Simulation summary

FrCs₃Br₄ in Cmmm / r²SCAN / formation energy: -2.10 eV per atom
Cd5S2Se2Te in R3m / r²SCAN (remark: doubtful: two programs disagree under PBEsol) / lattice constant c: 49.47 Å
Al₂BPAs₂ in P3m1, at 9 gigapascals / PET-MAD-S 1.6 (machine-learned potential) / mean lattice thermal conductivity at 300 K: 32.76 W/(m K) / lattice thermal conductivity across the c axis at 300 K: 35.53 W/(m K) / lattice thermal conductivity along the c axis at 300 K: 27.23 W/(m K) / mean lattice thermal conductivity at 300 K with a single isotope of each element: 32.87 W/(m K)
GaB₃Sb₂As₂ in Cm, under uniaxial strain of +1% in the [010] direction / r²SCAN / lattice constant a: 12.21 Å / lattice constant b: 3.719 Å / lattice constant c: 6.497 Å / density: 5.661 g/cm³ / mean distance to the nearest neighbour: 2.196 Å / shortest distance from B to its first shell of neighbours: 2.104 Å
MgGeAsP in I2₁2₁2₁ / PBEsol / hole mass (harmonic mean over directions): 0.210 m_e / shear modulus (Hill average): 27.53 GPa / Young's modulus (Hill average): 72.02 GPa / highest zone-centre vibration of the computed cell: 362.6 cm⁻¹ / energy of mixing from MgGeP2 and MgGeAs2 in the I-42d structure: 4.256 meV/atom / Poisson's ratio (Hill average): 0.308
SrTa2S5O in Cm, +2% uniaxial strain along [001] / SevenNet-l3i5 (machine-learned potential) / volume: 23.0 Å³ per atom
MgTlO₆I in P312 / PBEsol / shear modulus (Hill average): 50.48 GPa / Young's modulus (Hill average): 133.2 GPa / elastic constant C11: 223.3 GPa / elastic constant C12: 99.84 GPa / elastic constant C13: 77.31 GPa
Sr₂GeO₄ in P2₁/m / PBEsol / energy relative to the P21/c structure: 64.74 meV/atom
SrCdSi in P6₃/mmc / HSE06 / formation energy: -0.38 eV per atom
BN in F4̄3m, under uniaxial strain of +2.4% in the [111] direction / non-SCC DFTB (tight binding) / volume: 6.5 Å³ per atom [experiment: unstrained BN (F-43m): volume 5.91 Å³/atom (diffraction)]
B₆P₂AsSb₃ in P3m1 / r²SCAN / lowest optical phonon at the zone centre (negative if imaginary): 65.65 cm⁻¹
LaYRu2Co2B4 in C222 / r²SCAN / volume: 13.9 Å³ per atom